DFT results

Calculations on VCrGe₂O₈ (Imm2, no. 44) with r²SCAN yield a Poisson's ratio (Voigt–Reuss–Hill average) of 0.285, a longitudinal sound speed in the polycrystalline material of 8.712 km/s, a transverse wave speed c_T in a polycrystalline solid of 4.777 km/s and an elastic-constant Debye temperature T_D of 749.1 K.
Calculations on CsCl-type iron monosilicide with GGA-PBEsol yield a Poisson's ratio (Voigt–Reuss–Hill average) of 0.299, a longitudinal sound speed in the polycrystalline material of 7.876 km/s, a transverse wave speed c_T in a polycrystalline solid of 4.220 km/s and an elastic-constant Debye temperature T_D of 643.9 K. Measurements on FeSi (P213) find a Debye temperature of 690 K (from elastic constants, ultrasonic elastic constants).
Calculations on V3CrAl5 (Imm2) with GGA-PBEsol yield a Poisson's ratio (Voigt–Reuss–Hill average) of 0.365, a longitudinal sound speed in the polycrystalline material of 6.382 km/s, a transverse wave speed c_T in a polycrystalline solid of 2.941 km/s and an elastic-constant Debye temperature T_D of 410.2 K.
Calculations on NbPtNi4 (F-43m) with SevenNet-0 (machine-learned potential) yield a Poisson's ratio (Voigt–Reuss–Hill average) of 0.365, a longitudinal sound speed in the polycrystalline material of 5.095 km/s, a transverse wave speed c_T in a polycrystalline solid of 2.348 km/s and an elastic-constant Debye temperature T_D of 339.4 K.
With r²SCAN, we obtain for Ca₆HfSe₈ (Fm3̄m, no. 225) a Poisson's ratio (Voigt–Reuss–Hill average) of 0.224, a longitudinal sound speed in the polycrystalline material of 4.550 km/s, a transverse wave speed c_T in a polycrystalline solid of 2.715 km/s and an elastic-constant Debye temperature T_D of 297.3 K.
Calculations on Ca2CoWO6 (Fm-3m) with PET-OMat-S (machine-learned potential) yield a Poisson's ratio (Voigt–Reuss–Hill average) of 0.310, a longitudinal sound speed in the polycrystalline material of 6.458 km/s, a transverse wave speed c_T in a polycrystalline solid of 3.386 km/s and an elastic-constant Debye temperature T_D of 487.5 K.
With GGA-PBEsol, we obtain for Ca₆Mg₂N (Fm3̄m, no. 225) a Poisson's ratio (Voigt–Reuss–Hill average) of 0.292, a longitudinal sound speed in the polycrystalline material of 4.982 km/s, a transverse wave speed c_T in a polycrystalline solid of 2.698 km/s and an elastic-constant Debye temperature T_D of 290.1 K.
Calculations on Zr₃TiFe₂As₃ (Amm2, no. 38) with r²SCAN yield a Poisson's ratio (Voigt–Reuss–Hill average) of 0.273, a longitudinal sound speed in the polycrystalline material of 5.746 km/s, a transverse wave speed c_T in a polycrystalline solid of 3.213 km/s and an elastic-constant Debye temperature T_D of 417.9 K.
With r²SCAN, we obtain for rock-salt lanthanum monotelluride a Poisson's ratio (Voigt–Reuss–Hill average) of 0.323, a longitudinal sound speed in the polycrystalline material of 3.718 km/s, a transverse wave speed c_T in a polycrystalline solid of 1.903 km/s and an elastic-constant Debye temperature T_D of 195.4 K. As measured, it has a Debye temperature of 175 K (NaCl type, calorimetric, from specific heat at helium temperatures).